First-principles data

ScSbSe2Te in R3m, sheet, 1 layer
functional: PBE+D3(BJ)
energy of formation: -0.82 eV per atom

RbNaH2O2 in Pm, Cs substituting for Rb, 1 in 6
functional: DFT-r2SCAN
calculated widest gap near the Fermi level: 2.994 eV
calculated gap between filled and empty levels: 2.994 eV

Sb4Se3Te3 in P-1, Br_Se center (3-fold site), 1-in-9 replacement
functional: DFT-PBE
lattice constant a: 4.255 Å
lattice constant b: 7.307 Å
lattice constant c: 10.92 Å
mean distance from the doped site to its 3 nearest neighbours: 3.103 Å
change in volume per atom: 3.427 %

Sc4Ir7Si6 in Im-3m, Ti_Sc center, 1-in-8 replacement
functional: LAK
density of states within about 0.4 eV of the Fermi level: 0.399 states/eV per atom

hexagonal NiTe, (10-10) facet, slab thickness = 13.8 Å
functional: WC
density of states within about 0.2 eV of the Fermi level: 0.668 states/eV per atom

IrPt in Pmmn, (010) facet, slab thickness = 9.6 Å
functional: DFT-r2SCAN
density of states within about 0.2 eV of the Fermi level: 1.424 states/eV per atom

anatase HfO2 in I41/amd, (100) surface, 7.9 Å film
functional: PBE0@PBE
electron affinity: 1.54 eV
experimental value: HfO2 (phase not stated): electron affinity = 2.5 eV

L11 NiCu in R-3m, (10-10) surface, 4.3 Å film
functional: DFT-PBEsol
density of states within about 0.2 eV of the Fermi level: 1.183 states/eV per atom
spin polarisation near the Fermi level: -61.20 %
largest spin moment on one atom: 0.563 μB

In3GaP4 in P-43m
functional: DFT-PBEsol
calculated band gap: 0.76 eV
experimental value: In0.75Ga0.25P (P63mc): band gap = 1.6 eV (nanostructure, 10 K, photoluminescence assigned to band-to-band emission)

InBi in F-43m, (110) facet, slab thickness = 4.8 Å
functional: PW91
remark: doubtful: it includes the strain energy of another functional's geometry
surface energy: 0.25 J/m²

GeSi5N8 in Pm, neutral Va_N center (site 8 of 8), cell size N_atoms = 28
functional: DFT-PBEsol
mean outward shift of the defect site's first shell of neighbours: -0.046 Å
largest shift of a host atom: 0.054 Å

Zn5S4Te in I-4m2, (100) facet, slab thickness = 3.9 Å
functional: DFT-r2SCAN
remark: doubtful: the cells may differ in a second way, such as a distortion that only some of them made, so their differences needn't come from the stated change
electron affinity: 2.93 eV

CdF2, two-dimensional structure
functional: DFT-PBE
ionization potential: 8.77 eV

GaAl2As3 in Imm2, (010) facet, slab thickness = 12.1 Å
functional: DFT-PBE
remark: doubtful: it includes the strain energy of another functional's geometry
surface energy: 0.73 J/m²

NaCrSe2 in R-3m
functional: DFT-PBEsol
volume: 20.2 Å³ per atom
experimental value: volume = 20.34 Å³/atom (4 K, diffraction)

ZrSi2 in Cmcm, (001) facet, slab thickness = 9.1 Å
functional: PET-OMAD-S (machine-learned potential)
surface energy: 1.72 J/m²